MnSiO3 (manganese metasilicate) in R-3 by PBEsol+SOC → largest spin moment on one atom 4.358 μB, largest orbital moment on one atom, in size 0.001 μB
Ca6HfS8 in Fm-3m by GGA-PBEsol → elastic constant C44 30.37 GPa, Poisson's ratio (Hill average) 0.227, longitudinal speed of sound in a polycrystal 5.681 km/s, transverse speed of sound in a polycrystal 3.378 km/s, elastic Debye temperature 390.1 K
NbTi5C6 in P-3m1 by SG4 → formation energy -0.87 eV per atom
YScAu2Ge2 in P3m1, -0.8% biaxial strain in the (0001) plane by HSE (remark: doubtful: the average over energy may be far from the value at the Fermi level itself, and can even change the other way) → density of states within about 0.2 eV of the Fermi level 0.256 states/eV per atom
AlB2N3 in P3m1, -1% biaxial strain in the (11-20) plane by evGW0@r2SCAN → calculated smallest direct gap 6.266 eV
DyAg3Ga2 in P6/mmm by LDA+U (remark: doubtful: the cells may be in different spin or electronic states, so their differences needn't come from the stated change) → net magnetic moment 0.70 μB per atom
h-BN-type magnesia, +1.5% biaxial strain in the (11-20) plane, other dimensions held by TPSSh → calculated smallest direct gap 4.172 eV, energy relative to the unstrained cell 4.393 meV/atom, mean in-plane stress, positive in tension 4.309 GPa [experiment: unstrained MgO (rock-salt, Fm-3m): band gap 7.8 eV (approximate)]
YAuS2 in R-3m by GGA-PBEsol → formation energy -1.28 eV per atom
zinc silicate phase III, +0.5% biaxial strain in the (010) plane by PET-OMat-S (machine-learned potential) → volume 13.0 Å³ per atom [experiment: unstrained Zn2SiO4 (R-3): volume 12.42 Å³/atom (diffraction)]
In3Ga3N4As2 in P3m1 by PET-MAD-S 1.6+D3(BJ) (machine-learned potential) → shear modulus (Hill average) 38.02 GPa, Young's modulus (Hill average) 102.5 GPa, elastic constant C11 158.4 GPa, elastic constant C12 75.37 GPa, elastic constant C13 87.13 GPa, elastic constant C33 203.2 GPa
MoSiGe in P3_212 by DFT-LDA → elastic Debye temperature 576.4 K
WMoSe2S2 in P1 by r2SCAN+D3(BJ) → volume 19.2 Å³ per atom
Ni4Sn5Ge3 in P-43m by AM05 → formation energy -0.21 eV per atom
Sc4Ag4AlIn3 in Imm2 by GGA-PBEsol (remark: doubtful: it relaxed to a cell whose proportions differ from the given one's by over 8%) → calculated band gap 0.00 eV
BiSBr in P3m1 by HSE06+D3 → calculated band gap 2.36 eV [experiment: BiSBr (SbSI type, Pnma): band gap 1.88 eV]
BeO (beryllia) in P6_3/m, at 1.5 GPa by HSE → calculated smallest direct gap 8.368 eV [experiment: BeO (P63mc) at ambient pressure: band gap 10.59 eV (ground-state structure, not zinc-blende; at Γ)]
InB3P2Sb2 in C2 by HSE → calculated band gap 0.55 eV
BaS3 in Aea2 by r²SCAN → volume 28.5 Å³ per atom [experiment: BaS3 (P21212): volume 24.16 Å³/atom (diffraction)]
La2Ag6AlGa3 in P-6m2 by PET-OMat-S (machine-learned potential) → volume 20.8 Å³ per atom
CuCdGaS3 in Cm, on the lattice of CuCdAlS3 by DFT-LDA (remark: doubtful: the gap is so narrow that the bands may be crossed or inverted) → calculated band gap 0.14 eV
RhNiCu2 in Fm-3m by r²SCAN → density 10.01 g/cm³, mean distance to the nearest neighbour 2.496 Å, lattice constant a 5.764 Å, mean distance from the Cu site to its 8 nearest neighbours 2.496 Å
Ga2AlB2P5 in R3m by TASK → hole mass (harmonic mean over directions) 0.289 m_e
CrCuTe4 in P2/m, -1.5% biaxial strain in the (100) plane by r²SCAN → volume 26.4 Å³ per atom
Sc2Y in P6/mmm by GGA-PBEsol → volume 25.9 Å³ per atom
Te4AsP3Cl4 in P3m1 by r2SCAN+D3(BJ) (remark: doubtful: it relaxed to a cell whose proportions differ from the given one's by over 8%) → mean electron effective mass 0.23 electron masses
LaYRu2Co2B4 in C222 by rev-vdW-DF2 → volume 13.8 Å³ per atom
Cu2ZnSiO4 in C2/m by DFT-LDA → formation energy -1.76 eV per atom
TlCu3O2 in P-3m1 by MACE-MPA-0 (machine-learned potential) → elastic constant C44 7.98 GPa, Poisson's ratio (Hill average) 0.346, longitudinal speed of sound in a polycrystal 2.293 km/s, transverse speed of sound in a polycrystal 1.112 km/s, elastic Debye temperature 143.0 K
cubic Mn2RuSn in F-43m by PBEsol+DMFT → largest lasting moment of a d shell in the paramagnet 3.647 μB, largest instantaneous moment of a d shell 3.790 μB
Ba2ScO3 in Immm, +1.5% uniaxial strain along [001] by GGA-PBEsol → lowest optical phonon at the zone centre (negative if imaginary) 82.10 cm⁻¹
ZrVSn in P4/nmm by r²SCAN → volume 19.5 Å³ per atom
La4Mg3Ga in R-3m, +1.5% uniaxial strain along [1-100] by MACE-MPA-0 (machine-learned potential) → volume 30.0 Å³ per atom